Calculated properties

At the PBE0 level, K2AgBr3 [P-3m1] shows a theoretical direct band gap of 4.142 eV.
At the GW (G0W0 from PBE) level, B1 strontium telluride shows a theoretical direct band gap of 3.550 eV. In experiments on SrTe (Fm-3m), the smallest direct gap is 3.6 eV (optical spectroscopy).